Calculated properties

monoclinic LiFeS2O8 in C2/m | PBE (remark: doubtful: it includes the strain energy of another functional's geometry) | formation enthalpy -1.4 eV/atom
hexagonal Cs3MnFe2F9 in P6_3/mmc | PBE+U | formation enthalpy -2.9 eV/atom
Ta2NbBiO10 in Pm | r²SCAN (remark: doubtful: it includes the strain energy of another functional's geometry) | formation enthalpy -2.4 eV/atom
cubic NbMnCoTl in F-43m | SevenNet-l3i5 (machine-learned potential) (remark: not the ground state) | formation enthalpy 0.2 eV/atom
beta-quartz GeO2 in P6222 | PBE+D3 | formation enthalpy -1.5 eV/atom [observed: GeO2 (P3221): formation enthalpy = -554.6 kJ/mol (powder, 298 K, fluorine combustion calorimetry)]
monoclinic NbV3O8 in Cm | PBE+U | formation enthalpy -2.6 eV/atom
monoclinic FeNiB2 in P2/c | MS2 (remark: doubtful: it includes the strain energy of another functional's geometry) | formation enthalpy -0.2 eV/atom
anatase HfO2 in I4_1/amd | PBEsol (remark: doubtful: it includes the strain energy of another functional's geometry) | formation enthalpy -3.5 eV/atom [observed: HfO2 (monoclinic, P21/c): formation enthalpy = -1144.7 kJ/mol (298 K)]
tetragonal Ba2BiTaO6 in P4/mmm | r²SCAN | formation enthalpy -2.6 eV/atom
AgCo3 in Pmmm | PET-OMat-S (machine-learned potential) | formation enthalpy 0.3 eV/atom
rhombohedral TiTaNi3Al3 in R3m | PW91 (remark: doubtful: it includes the strain energy of another functional's geometry) | formation enthalpy -0.4 eV/atom
tetragonal ordered Ga0.5Al0.5P in P-4m2 | r²SCAN | formation enthalpy -0.6 eV/atom
rhombohedral Sr2HgB2O6 in R-3m | r²SCAN | formation enthalpy -2.5 eV/atom
Eu3CrB7 in Cmcm | PBE+U | formation enthalpy -0.1 eV/atom
rutile WO2 in P4_2/mnm | PW91 (remark: doubtful: it includes the strain energy of another functional's geometry) | formation enthalpy -1.9 eV/atom [observed: WO2 (P21/c): formation enthalpy = -587 kJ/mol]
orthorhombic ordered Ge0.875Sn0.125 in Amm2 | PBEsol | formation enthalpy 0.0 eV/atom
GaInAl2O6 in P-3m1 | MACE-MPA-0 (machine-learned potential) | formation enthalpy -2.5 eV/atom
trigonal Pb3Se2Te in P-3m1 | MS2 (remark: doubtful: it includes the strain energy of another functional's geometry) | formation enthalpy -0.5 eV/atom
anti-Ruddlesden-Popper Sr4P2O in I4/mmm | PBE | formation enthalpy -1.5 eV/atom
AlIn5N6 in Cm | PBE | formation enthalpy -0.1 eV/atom
tetragonal PbTiO3 in I4/mcm | PBEsol (remark: doubtful: it includes the strain energy of another functional's geometry) | formation enthalpy -2.3 eV/atom [observed: PbTiO3 (P4mm): formation enthalpy = -1194 kJ/mol (298 K, Kubaschewski's thermochemical tables)]
orthorhombic Ba2ZnAs2 in Ibam | PBEsol | formation enthalpy -1.0 eV/atom
trigonal WReS3Te in P3m1 | PET-OMat-S (machine-learned potential) (remark: doubtful: it includes the strain energy of another functional's geometry) | formation enthalpy -0.4 eV/atom
rhombohedral Ge2ScSbTe5 in R3m | MACE-MPA-0 (machine-learned potential) (remark: doubtful: it includes the strain energy of another functional's geometry) | formation enthalpy -0.4 eV/atom
tetragonal NiCu2Zn in P4/mmm | PBEsol | formation enthalpy -0.1 eV/atom
cubic MnFe2Ge in Fm-3m | PBEsol (remark: not the ground state) | formation enthalpy -0.2 eV/atom
MgZn6O7 in C2/m | PBE | formation enthalpy -1.5 eV/atom
B2 CuZr | r²SCAN (remark: doubtful: it includes the strain energy of another functional's geometry) | formation enthalpy -0.1 eV/atom
PrNi5Sn in P63/mmc | PBE | formation enthalpy -0.3 eV/atom
orthorhombic CoNiSn2 in Pnnm | PET-OMat-S (machine-learned potential) | formation enthalpy -0.1 eV/atom
hexagonal Ti6FeTeS in P-6 | r²SCAN | formation enthalpy -0.6 eV/atom
monoclinic ordered GeS0.375Se0.625 in C2/m | PET-MAD-S 1.6 (machine-learned potential) | formation enthalpy -0.1 eV/atom